First-principles data

Task: estimate the DFT (r2SCAN) result for LaIrSiP (P4/nmm).
Answer: formation energy -0.82 eV/atom

Q: What does spin-polarised G₀W₀@r²SCAN give for FeCrRh2O6 (R3) (start: r²SCAN)?
A: The margin from the conduction edge up to the lowest empty d level by G0W0 from r2SCAN is 0.00 eV.

Q: What does DFT (r2SCAN) give for LiInS2 (Cm)?
A: The volume is 22.8 Å³/atom.
In the lab, LiInS2 (Pna21) shows a volume of 22.43 Å³/atom (diffraction).

Q: What does r²SCAN+rVV10 give for trigonal ordered Hf₀.₅Zr₀.₅I₃ (P31m)?
A: The volume is 38.0 Å³/atom.

Q: What does r²SCAN0 give for monoclinic YP₃O₉ (Cc)?
A: The formation energy is -2.80 eV/atom.

Task: estimate the DFT (r2SCAN) result for K3Nb5O10 (C2).
Answer: density 4.87 g/cm³, energy above competing phases -3 meV/atom, cohesive energy 6.07 eV/atom and states at Fermi level 0.31 per eV per atom

Q: What does PBEsol+DMFT at 600 K with a fixed double counting give for orthorhombic FePd₂Se₂ (Ibam) (double counting: fixed, kelvin: 600)?
A: The magnetic ions' share of the states at the poorer edge of the gap by DMFT, taken as 0 if there is no gap or a wide band sets it is 0.0 %.

Task: estimate the DFT (r2SCAN) result for monoclinic Li₄Mg₂Os₂O₉ (C2/m).
Answer: largest atomic moment 1.32 μB and magnetisation 0.42 T

Q: What does DFT-PBE give for LaTaSiO6 (C2/c)?
A: The formation energy is -3.06 eV/atom.

Q: What does DFT-PBE give for rhombohedral PbPtF₆ (R3̄)?
A: The density is 7.54 g/cm³, the energy above competing phases is 21 meV/atom and the cohesive energy is 3.71 eV/atom.
Measurements on PbPtF6 (BaGeF6 type, R-3m) find a density of 7.98 g/cm³ (powder).

Q: What does r²SCAN+U give for LiCoTiNbO6 (R3)?
A: The density is 4.80 g/cm³ and the energy above competing phases is 24 meV/atom.

Q: What does r²SCAN+U give for MgFe2F7 (P-1)?
A: The net magnetic moment is 0.40 μB/atom.

Q: What does DFT (r2SCAN) give for rhombohedral Ba₂AsI (R3̄m)?
A: The volume is 42.3 Å³/atom.

Task: estimate the DFT (r2SCAN) result for rhombohedral Ba₃BiAs (R3̄).
Answer: formation energy -1.20 eV/atom

Q: What does DFT-PBE give for tetragonal Sc₂CrRh₅B₂ (P4/mbm)?
A: The largest atomic moment is 2.73 μB, the magnetisation is 0.00 T, the size of the spin polarisation at Fermi level is 0.0 % and the lead of parallel spins over the best other order is -31 meV per magnetic atom.

Q: What does G₀W₀@r²SCAN give for LiAl(CN2)2 (C2/m) (start: r²SCAN)?
A: The least direct gap by G0W0 from r2SCAN is 6.50 eV and the excess of the least direct gap over the band gap by G0W0 from r2SCAN is 0.37 eV.